First-principles data

When Sn3SiO8 [R-3] is calculated with LDA, the bulk modulus is 254 GPa.

We ran PBE on a free-standing 2D crystal of Bi3GaSe3Te3 (on the lattice of Bi3SbSe3Te3) and found that its electron affinity (EA) is 4.9 eV.

We ran PBEsol on PtPdTe2Se2 [#6] (-1.2% uniaxial strain along [010]) and found that its V/N is 22 Å³ per atom.

When Sc2InAlN4 [#119] is calculated with mBJ, the effective mass of electrons is 0.57 m_e.

We ran PBEsol on PtNiGeSi [#31] (+3% uniaxial strain along [010]) and found that its calculated band gap is 0.0 eV.

When Sr2SnTiO6 [#87] is calculated with PBEsol (remark: doubtful), the c-axis length is 8.030 Å and the ⟨d⟩ from the Sn site to its 6 NNs is 2.054 Å.

We ran HSE06 on CdZnO2 [#156] (-1% uniaxial strain along [0001]) and found that its calculated direct gap E_g,dir is 1.253 eV.

When SiGe [#11] (+2% biaxial strain in the (001) plane, other dimensions held) is calculated with GFN1-xTB (tight binding) (remark: without LO-TO splitting), the ω_max(Γ) is 389 cm⁻¹. As measured, Si0.5Ge0.5 (diamond-type random alloy, Fd-3m) has a highest zone-centre phonon of 490 cm⁻¹ (film, 300 K, Raman scattering).

When ZrTiCo2P2 [#115] is calculated with PET-OMat-S+D3(BJ) (machine-learned potential) (remark: without LO-TO splitting), the ω_max(Γ) is 404 cm⁻¹.

When δ-AuSn (+2% uniaxial strain along [1-100], other dimensions held) is calculated with PBEsol, the calculated band gap is 0.0 eV. When unstrained AuSn (B8_1, P63/mmc) is measured, the band gap is 0 eV (a metal, no gap).

We ran WC on spinel tritin tetranitride and found that its V/N is 13 Å³ per atom.

When zinc tin diarsenide (ZnSnAs2) [#156] is calculated with PET-OMat-S (machine-learned potential) (remark: without LO-TO splitting), the ω_max(Γ) is 225 cm⁻¹.

When Ge3SSeTe [P3m1] is calculated with AM05, the harmonic mean of the directional hole effective masses is 0.138 m_e.

When lutetium orthoaluminate (LuAlO3) [#161] is calculated with PBEsol, the cell parameter a is 5.219 Å, the c-axis length is 12.75 Å, the theoretical density is 8.282 g/cm^3, the average nearest-neighbor distance is 1.939 Å and the shortest Lu nearest-neighbour distance is 2.186 Å. In experiments on LuAlO3 (perovskite, Pnma), the density is 8.34 g/cm³ (single crystal).

When CdMnS2 [#8] (-2.4% uniaxial strain along [010], other dimensions held) is calculated with PBEsol, the average nearest-neighbor distance is 2.372 Å, the shortest S nearest-neighbour distance is 2.333 Å and the maximum first-shell S–neighbour separation r_max is 2.503 Å.

When CuInAl [F-43m] is calculated with PBE, the V/N is 19 Å³ per atom.